{"formula": "yellow TlI", "case": "isolated sheet, 4-layer slab", "xc": "DFT (PBE)", "calculated band gap [eV]": 2.16, "experimental value": "bulk TlI (Cmcm): band gap 2.87 eV (single crystal, 2 K, polarised reflectance)"}
{"formula": "TaPO5", "sg": "P4/nmm", "xc": "PW91", "average volume per atom [A^3/atom]": 12.1, "experimental value": "TaPO5 (P21/c): volume 14.08 Å³/atom (diffraction)"}
{"formula": "LaSb2As3", "sg": "P-6m2", "case": "neutral H interstitial, 24-atom cell", "xc": "DFT (PBE)", "largest host-atom relaxation distance [angstrom]": 0.074}
{"formula": "(11-20) PtCs2C2 surface", "sg": "P-3m1", "case": "11.5 Å slab", "xc": "DFT (PBE)", "ionisation energy [eV]": 1.90}
{"formula": "(110) PbTlI3 surface", "sg": "Cmcm", "case": "17.5 Å slab", "xc": "DFT (r2SCAN)", "surface formation energy [J/m²]": 0.17}
{"formula": "(110) CoFe2Mn surface", "sg": "P4mm", "case": "4.0 Å slab", "xc": "DFT (r2SCAN)", "net magnetization [Bohr magnetons per atom]": 2.92}
{"formula": "(100) GeSc2S4 surface", "sg": "I-4m2", "case": "7.8 Å slab", "xc": "DFT (PBE)", "remark": "doubtful: it includes the strain energy of another functional's geometry", "surface formation energy [J/m²]": 0.30}
{"formula": "molybdomenite (PbSeO3)", "case": "(001) face, 12.8 Å slab", "xc": "PET-OMat-S (machine-learned potential)", "surface formation energy [J/m²]": 0.10}
{"formula": "Ga2BaH2", "sg": "P-3m1", "case": "substitutional Al impurity at the Ga site, 1/12 substitution", "xc": "DFT (r2SCAN)", "unit-cell parameter a [angstrom]": 4.521, "length of lattice vector c [angstrom]": 4.961, "⟨d_NN⟩ at the dopant site [angstrom]": 1.683, "lattice volume change on a per-atom basis [%]": 0.392}
{"formula": "(110) Ga2NbSc surface", "sg": "P4/mmm", "case": "10.2 Å slab", "xc": "rSCAN", "work function Φ [eV]": 3.81}
{"formula": "(110) zinc-blende InN surface", "case": "8.9 Å slab", "xc": "DFT (LDA)", "CBM depth below vacuum [eV]": 5.15, "experimental value": "InN (P63mc): electron affinity 5.8 eV (approximate)"}
{"formula": "(001) α-cristobalite SiO2 surface", "sg": "P41212", "case": "5.3 Å slab", "xc": "HSE06@PBE", "ionisation energy [eV]": 9.18, "experimental value": "SiO2 (amorphous): ionisation energy 9.4 eV"}